Hf5NbN6 [C2/m], ε_[100] = -2%, uniaxial; PBEsol; lattice constant a: 9.798 Å; lattice constant b: 4.485 Å; lattice constant c: 6.387 Å; density: 13.35 g/cm³; mean distance to the nearest neighbour: 2.204 Å; shortest distance from N to its first shell of neighbours: 2.189 Å
SnGeO4 [Cmmm]; PBE; lattice constant a: 6.527 Å; lattice constant b: 6.645 Å; lattice constant c: 3.087 Å; density: 6.334 g/cm³; mean distance to the nearest neighbour: 1.952 Å
wurtzite aluminum antimonide [P6_3mc], +1.6% (0001) biaxial strain; PBEsol; lattice constant a: 4.419 Å; lattice constant c: 7.103 Å; density: 4.111 g/cm³; mean distance to the nearest neighbour: 2.683 Å; shortest distance from Sb to its first shell of neighbours: 2.683 Å; longest distance from Sb to its first shell of neighbours: 2.695 Å [measured: unstrained AlSb (cubic, F-43m): density = 4.26 g/cm³ (298 K)]
cubic barium zirconate, P = 6 GPa; PBE; lattice constant a: 4.184 Å; density: 6.269 g/cm³; mean distance to the nearest neighbour: 2.265 Å; shortest distance from Ba to its first shell of neighbours: 2.959 Å; longest distance from Ba to its first shell of neighbours: 2.959 Å; change in volume: -3.628 % [measured: BaZrO3 (cubic perovskite, Pm-3m) at ambient pressure: a = 4.195 Å (powder, XRD Rietveld refinement), density = 6.24 g/cm³]
CuAlAsCl [R3m], -1.2% (0001) biaxial strain; PBEsol; lattice constant a: 3.907 Å; lattice constant c: 19.01 Å; density: 3.983 g/cm³; mean distance to the nearest neighbour: 2.326 Å; shortest distance from Al to its first shell of neighbours: 2.347 Å; longest distance from Al to its first shell of neighbours: 2.381 Å
CdSe5 [Pmn2_1]; PBE+D3(BJ); lattice constant a: 7.674 Å; lattice constant b: 7.148 Å; lattice constant c: 6.989 Å; density: 4.395 g/cm³; mean distance to the nearest neighbour: 2.422 Å
WMoSe3Te [P3m1]; r²SCAN+D3(BJ); lattice constant a: 3.357 Å; lattice constant c: 26.64 Å; density: 8.233 g/cm³; mean distance to the nearest neighbour: 2.564 Å; shortest distance from Mo to its first shell of neighbours: 2.529 Å; longest distance from Mo to its first shell of neighbours: 2.698 Å
tetragonal perovskite lead titanate; PBEsol; lattice constant a: 3.875 Å; lattice constant c: 4.191 Å; density: 7.997 g/cm³; mean distance to the nearest neighbour: 1.999 Å [measured: a = 3.902, c = 4.147 Å (tetragonal), density = 7.9 g/cm³ (single crystal)]
Co6PtNi [P-6m2], +1% uniaxial strain along [11-20]; PBEsol; lattice constant a: 5.029 Å; lattice constant c: 4.023 Å; density: 11.37 g/cm³; mean distance to the nearest neighbour: 2.446 Å; shortest distance from Ni to its first shell of neighbours: 2.486 Å; longest distance from Ni to its first shell of neighbours: 2.541 Å
Pb4S2SeTe [Pmm2]; rev-vdW-DF2; lattice constant a: 4.281 Å; lattice constant b: 4.485 Å; lattice constant c: 12.05 Å; density: 7.890 g/cm³; mean distance to the nearest neighbour: 2.830 Å; shortest distance from Te to its first shell of neighbours: 3.062 Å
Ge3Si3N8 [C2], +4.5% (100) biaxial strain; PBEsol; lattice constant a: 9.363 Å; lattice constant b: 6.939 Å; lattice constant c: 6.875 Å; density: 4.535 g/cm³; mean distance to the nearest neighbour: 1.787 Å; shortest distance from Ge to its first shell of neighbours: 1.859 Å
MoSeTe [P-6m2]; rev-vdW-DF2; lattice constant a: 3.415 Å; lattice constant c: 13.54 Å; density: 7.344 g/cm³; mean distance to the nearest neighbour: 2.638 Å; shortest distance from Se to its first shell of neighbours: 2.565 Å; longest distance from Se to its first shell of neighbours: 2.565 Å
Heusler FeCo2In, P = 6 GPa; PBEsol; lattice constant a: 5.824 Å; density: 9.702 g/cm³; mean distance to the nearest neighbour: 2.522 Å; shortest distance from In to its first shell of neighbours: 2.522 Å; longest distance from In to its first shell of neighbours: 2.522 Å; change in volume: -2.963 % [measured: FeCo2In (Fm-3m) at ambient pressure: a = 5.716 Å (diffraction)]
Cs2LiInCl6 [R-3m], +1.6% (0001) biaxial strain; r2SCAN; lattice constant a: 7.454 Å; lattice constant c: 36.00 Å; density: 3.453 g/cm³; mean distance to the nearest neighbour: 2.777 Å; shortest distance from In to its first shell of neighbours: 2.527 Å; longest distance from In to its first shell of neighbours: 2.539 Å [measured: unstrained Cs2LiInCl6 (R-3m): a = 7.318, c = 36.24 Å (diffraction)]
LaIrIn5 [P4/mmm], +0.8% biaxial strain in the (001) plane; PBEsol; lattice constant a: 4.717 Å; lattice constant c: 7.483 Å; density: 9.027 g/cm³; mean distance to the nearest neighbour: 2.918 Å; shortest distance from La to its first shell of neighbours: 3.285 Å; longest distance from La to its first shell of neighbours: 3.336 Å [measured: unstrained LaIrIn5 (P4/mmm): a = 4.69 Å (single crystal, single-crystal X-ray diffraction)]
PZT 50/50 (Pb2ZrTiO6) [Amm2]; PBEsol; lattice constant a: 4.016 Å; lattice constant b: 7.999 Å; lattice constant c: 8.391 Å; density: 8.003 g/cm³; mean distance to the nearest neighbour: 2.034 Å; shortest distance from Pb to another atom: 2.441 Å